Simulation summary

Formula; Space group; System; Method; Result; observed
TiCoGe; P6̄2m; at 5 GPa; r2SCAN meta-GGA; "lattice parameter along the a axis 6.116 Å; unit-cell edge length c 3.661 Å; volumetric mass density 7.536 g/cm3; average distance from each atom to its closest neighbor 2.433 Å; shortest Co nearest-neighbour distance 2.359 Å; longest center-to-vertex distance in the Co coordination polyhedron 2.927 Å"; TiCoGe (Fe2P type, hexagonal, P-62m) at ambient pressure: a = 6.222, c = 3.727 Å (X-ray diffraction)
Ga3Al5PAs7; Pm; +0.8% uniaxial strain along [001]; HSE06 hybrid DFT; "lattice parameter along the a axis 6.903 Å; unit-cell parameter b 3.994 Å; unit-cell edge length c 13.35 Å; volumetric mass density 4.124 g/cm3; average distance from each atom to its closest neighbor 2.438 Å; shortest P nearest-neighbour distance 2.390 Å"; -
hexagonal Co₃N; -; spins ferromagnetic; r2SCAN meta-GGA; "lattice parameter along the a axis 4.540 Å; unit-cell edge length c 4.283 Å; volumetric mass density 8.291 g/cm3; average distance from each atom to its closest neighbor 1.872 Å"; Co3N (hexagonal close-packed): density 7.92 g/cm³
Ge; P4₃2₁2; -; HSE06 hybrid DFT; "lattice parameter along the a axis 5.928 Å; unit-cell edge length c 7.062 Å; volumetric mass density 5.831 g/cm3; average distance from each atom to its closest neighbor 2.481 Å; shortest Ge nearest-neighbour distance 2.481 Å; longest center-to-vertex distance in the Ge coordination polyhedron 2.508 Å"; a = 5.93, c = 6.98 Å (γ, tP12, metastable, decompressed from β-Ge), density 5880 kg/m³ (γ, tP12, metastable, decompressed from high pressure)
LiAg₂NbSe₄; P4̄2m; -; DFT (PBEsol); "lattice parameter along the a axis 6.010 Å; unit-cell edge length c 6.296 Å; volumetric mass density 4.611 g/cm3; average distance from each atom to its closest neighbor 2.499 Å"; -
Ca₃Ag₂Sn₂As₄; P3̄m1; -0.5% biaxial strain in the (0001) plane; r²SCAN+rVV10; "lattice parameter along the a axis 4.306 Å; unit-cell edge length c 17.17 Å; volumetric mass density 5.258 g/cm3; average distance from each atom to its closest neighbor 2.782 Å; shortest Ag nearest-neighbour distance 2.488 Å; longest center-to-vertex distance in the Ag coordination polyhedron 2.488 Å"; -
Ag₂ZnSnS₃Te; Cm; -; HSE06 hybrid DFT; "lattice parameter along the a axis 8.203 Å; unit-cell parameter b 7.888 Å; unit-cell edge length c 7.450 Å; volumetric mass density 5.144 g/cm3; average distance from each atom to its closest neighbor 2.461 Å; angle β between the conventional lattice vectors a and c 123.4 deg"; -
La₄GeAsTe₂; P2/m; +1% biaxial strain in the (010) plane; r2SCAN meta-GGA; "lattice parameter along the a axis 7.830 Å; unit-cell parameter b 4.448 Å; unit-cell edge length c 7.987 Å; volumetric mass density 6.054 g/cm3; average distance from each atom to its closest neighbor 3.141 Å; shortest Te nearest-neighbour distance 3.312 Å"; -
URh2Si2; Fmmm; +2.25% biaxial strain in the (110) plane; DFT (PBEsol); "lattice parameter along the a axis 5.556 Å; unit-cell parameter b 5.741 Å; unit-cell edge length c 10.21 Å; volumetric mass density 10.20 g/cm3; average distance from each atom to its closest neighbor 2.527 Å; shortest Si nearest-neighbour distance 2.392 Å"; -
AgCuZnGeTe₄; I4̄; -; r2SCAN meta-GGA; "lattice parameter along the a axis 6.129 Å; unit-cell edge length c 12.29 Å; volumetric mass density 5.901 g/cm3; average distance from each atom to its closest neighbor 2.606 Å; shortest Cu nearest-neighbour distance 2.556 Å; longest center-to-vertex distance in the Cu coordination polyhedron 2.556 Å"; -
TaPtS₄; P2/m; at 2 GPa; r²SCAN+D3(BJ); "lattice parameter along the a axis 5.465 Å; unit-cell parameter b 3.488 Å; unit-cell edge length c 5.966 Å; volumetric mass density 7.363 g/cm3; average distance from each atom to its closest neighbor 2.415 Å; shortest Pt nearest-neighbour distance 2.410 Å"; -
C₈H₈O₂Te₂; P1̄; at 3 GPa; r²SCAN+D3(BJ); "lattice parameter along the a axis 3.518 Å; unit-cell parameter b 5.599 Å; unit-cell edge length c 10.09 Å; volumetric mass density 3.321 g/cm3; average distance from each atom to its closest neighbor 1.244 Å; shortest O nearest-neighbour distance 1.253 Å"; -
C18H12N4; P-1; +3% biaxial strain in the (001) plane; HSE06+D3; "lattice parameter along the a axis 6.607 Å; unit-cell parameter b 7.715 Å; unit-cell edge length c 7.939 Å; volumetric mass density 1.244 g/cm3; average distance from each atom to its closest neighbor 1.140 Å; shortest H nearest-neighbour distance 1.082 Å"; C18H12N4 (P-1): a = 6.389, b = 7.608, c = 8.311 Å (single crystal, 295 K, single-crystal X-ray diffraction, on the paper's own axes)
Au₂CuSn₄; C2/m; at 2 GPa; r2SCAN meta-GGA; "lattice parameter along the a axis 12.68 Å; unit-cell parameter b 4.149 Å; unit-cell edge length c 7.020 Å; volumetric mass density 10.07 g/cm3; average distance from each atom to its closest neighbor 2.677 Å; shortest Sn nearest-neighbour distance 2.686 Å"; -
AuCu₇; Fm3̄m; -; DFT (PBEsol); "lattice parameter along the a axis 7.304 Å; volumetric mass density 10.94 g/cm3; average distance from each atom to its closest neighbor 2.582 Å"; -
B₂PSb; R3m; -; r2SCAN meta-GGA; "lattice parameter along the a axis 3.474 Å; unit-cell edge length c 34.07 Å; volumetric mass density 4.878 g/cm3; average distance from each atom to its closest neighbor 2.052 Å"; -
PAt3; R-3; -0.75% biaxial strain in the (0001) plane; rev-vdW-DF2; "lattice parameter along the a axis 7.123 Å; unit-cell edge length c 20.30 Å; volumetric mass density 7.385 g/cm3; average distance from each atom to its closest neighbor 2.768 Å; shortest P nearest-neighbour distance 2.768 Å; longest center-to-vertex distance in the P coordination polyhedron 3.051 Å"; -
Gd₂Pd₃Pb₂; Pbam; -; PBE+U; "lattice parameter along the a axis 6.994 Å; unit-cell parameter b 10.13 Å; unit-cell edge length c 4.522 Å"; -
AgPbOBr; P4/nmm; at 2 GPa; r²SCAN+rVV10; "lattice parameter along the a axis 3.896 Å; unit-cell edge length c 12.74 Å; volumetric mass density 7.060 g/cm3; average distance from each atom to its closest neighbor 2.529 Å; shortest O nearest-neighbour distance 2.295 Å; longest center-to-vertex distance in the O coordination polyhedron 2.295 Å"; -
Mg₂Zn₃S₂Se₃; Imm2; +1% biaxial strain in the (010) plane; HSE06 hybrid DFT; "lattice parameter along the a axis 4.050 Å; unit-cell parameter b 3.990 Å; unit-cell edge length c 28.82 Å; volumetric mass density 3.892 g/cm3; average distance from each atom to its closest neighbor 2.455 Å; shortest Mg nearest-neighbour distance 2.459 Å"; -
C6H4BBrO2; C2/c; -0.75% biaxial strain in the (001) plane; HSE06+D3; "lattice parameter along the a axis 10.59 Å; unit-cell parameter b 10.03 Å; unit-cell edge length c 7.284 Å; volumetric mass density 1.957 g/cm3; average distance from each atom to its closest neighbor 1.244 Å; shortest H nearest-neighbour distance 1.081 Å"; C6H4BBrO2 (C2/c): a = 10.725, b = 10.068, c = 7.208 Å (120 K, X-ray diffraction, on the paper's own axes)
moganite (SiO₂); -; +1.5% uniaxial strain along [100]; r2SCAN meta-GGA; "lattice parameter along the a axis 14.01 Å; unit-cell parameter b 4.852 Å; unit-cell edge length c 8.778 Å; volumetric mass density 2.595 g/cm3; average distance from each atom to its closest neighbor 1.612 Å; shortest O nearest-neighbour distance 1.611 Å"; unstrained SiO2 (amorphous, fused quartz glass): density 2.2 g/cm³ (293 K)
Co₃Ni₃Cu₂; Pmn2₁; -; DFT (PBEsol); "lattice parameter along the a axis 8.058 Å; unit-cell parameter b 4.965 Å; unit-cell edge length c 4.249 Å; volumetric mass density 9.379 g/cm3; average distance from each atom to its closest neighbor 2.435 Å; shortest Ni nearest-neighbour distance 2.432 Å"; -
GaAl₃P₂Sb₂; Cm; +2% biaxial strain in the (001) plane; HSE06 hybrid DFT; "lattice parameter along the a axis 13.96 Å; unit-cell parameter b 4.187 Å; unit-cell edge length c 7.023 Å; volumetric mass density 3.757 g/cm3; average distance from each atom to its closest neighbor 2.466 Å; shortest Sb nearest-neighbour distance 2.594 Å"; -
Ba₂MnNbO₆; Fm3̄m; spins ferromagnetic; r2SCAN meta-GGA; "lattice parameter along the a axis 8.101 Å; volumetric mass density 6.478 g/cm3; average distance from each atom to its closest neighbor 2.178 Å"; -
Sr₄Zr₄O₁₁; Amm2; -; r2SCAN meta-GGA; "lattice parameter along the a axis 8.354 Å; unit-cell parameter b 8.164 Å; unit-cell edge length c 8.201 Å; volumetric mass density 5.292 g/cm3; average distance from each atom to its closest neighbor 2.191 Å"; -
NbPd₂; Immm; -; r2SCAN meta-GGA; "lattice parameter along the a axis 2.832 Å; unit-cell parameter b 3.924 Å; unit-cell edge length c 8.413 Å; volumetric mass density 10.86 g/cm3; average distance from each atom to its closest neighbor 2.795 Å; shortest Nb nearest-neighbour distance 2.795 Å"; -
C₂₀Cl₁₄N₄; P1̄; at 3 GPa; HSE06+D3; "lattice parameter along the a axis 7.525 Å; unit-cell parameter b 8.103 Å; unit-cell edge length c 10.25 Å; volumetric mass density 2.313 g/cm3; average distance from each atom to its closest neighbor 1.481 Å"; -
Nb₃B₄; Immm; +2.4% biaxial strain in the (010) plane; r2SCAN meta-GGA; "lattice parameter along the a axis 3.220 Å; unit-cell parameter b 3.253 Å; unit-cell edge length c 14.43 Å; volumetric mass density 7.075 g/cm3; average distance from each atom to its closest neighbor 2.099 Å; shortest Nb nearest-neighbour distance 2.383 Å"; "Nb3B4 (Immm): a = 3.137, b = 3.305, c = 14.82 Å (diffraction, on the paper's own axes); unstrained Nb3B4 (Immm): density 7.3 g/cm³"
W3MoS7Se; -; sheet; r2SCAN meta-GGA; "lattice parameter along the a axis 3.198 Å; unit-cell parameter b 11.08 Å; average distance from each atom to its closest neighbor 2.416 Å; vertical distance between the top and bottom atoms 3.320 Å"; -
Y₄CoNi₃Sn₂; Cm; -; r2SCAN meta-GGA; "lattice parameter along the a axis 7.713 Å; unit-cell parameter b 7.551 Å; unit-cell edge length c 7.181 Å; volumetric mass density 6.826 g/cm3; average distance from each atom to its closest neighbor 2.624 Å; angle β between the conventional lattice vectors a and c 105.6 deg"; -
VPdS2; P-6m2; -; r2SCAN meta-GGA; "lattice parameter along the a axis 3.131 Å; unit-cell edge length c 7.508 Å; volumetric mass density 5.772 g/cm3; average distance from each atom to its closest neighbor 2.300 Å"; -